crystal, space group, case, method, IP [eV], observed
ThCrAsO6 (10-12) surface, P-31c, -, r²SCAN+U, 5.3, -
molybdenite (molybdenum disulphide), P63/mmc, (0001)-oriented surface, r²SCAN+D4, 5.7, "MoS2 (2H monolayer, P63/mmc): ionisation energy 6.02 eV (monolayer, UPS)"
NiCs2Te2 (110) surface, Cmmm, non-spin-polarized, r²SCAN+rVV10, 2.8, -
Mg2InSbTe2, P3m1, (11-20) surface, r²SCAN+rVV10, 5.4, -
CdSe2 (001) surface, Pbca, -, r²SCAN, 5.2, -
Ca5Li2Si4S8 (0001) surface, P-3m1, -, r²SCAN+rVV10, 3.8, -
YGe2Si6O, R-3m, (0001) surface, r²SCAN, 3.0, -
TaSn2Pb4SbO13 (101) surface, P21, -, r²SCAN, 5.7, -
Ti2GeO6 (103) surface, I41/amd, -, r²SCAN+rVV10, 7.7, -
GaSiAs (100) surface, P212121, -, r²SCAN, 4.5, -
orthorhombic antimony(III) oxide (110) surface, Pccn, -, r²SCAN+rVV10, 5.4, -
Ti2GaNi4Li5O12 (101) surface, C2, -, r²SCAN, 5.0, -
imiterite (HgAg2S2), -, (011)-oriented surface, r²SCAN, 5.7, -
PdTl2As4Se6S2 (001) surface, P-1, -, r²SCAN+rVV10, 5.2, -
half-Heusler BiPdLa (100) surface, -, -, r²SCAN, 3.6, -
Zn4MgS5 (11-20) surface, P3m1, -, r²SCAN, 6.3, -
Cs2GeCl3F (010) surface, Pnma, -, r²SCAN, 4.7, -
KAuH3, I4/mmm, (100) surface, r²SCAN+rVV10, 4.9, -
InCd3AsS3 (11-20) surface, P3m1, -, r²SCAN+rVV10, 5.7, -
yttrium antimonide (11-22) surface, P-6m2, -, r²SCAN, 4.3, -
calcium pyrovanadate (101) surface, P41212, -, r²SCAN, 7.0, -
calcium peroxide (100) surface, Pa-3, -, r²SCAN, 4.2, -
AlHgCsTe3 (001) surface, C2/c, -, r²SCAN, 4.4, -
HgCaSrGe (101) surface, P4/nmm, -, r²SCAN, 2.9, -
Zr3Ca2O8 (100) surface, C2/m, -, r²SCAN, 4.6, -
Pb4CaTe5 (001) surface, I4/m, -, r²SCAN+rVV10, 4.9, -
TiMg2O3 (-213) surface, P-1, -, r²SCAN, 2.1, -
phosphorus oxynitride (010) surface, Pca21, -, r²SCAN, 10.4, -
ZnAgPSe4 (100) surface, I-4, -, r²SCAN+rVV10, 5.9, -
cubic perovskite strontium germanate (211) surface, -, -, r²SCAN, 6.5, -
Be4Zn5MgS10 (010) surface, Cm, -, r²SCAN, 6.4, -
CuAu-type AIS (001) surface, -, -, r²SCAN+rVV10, 5.5, -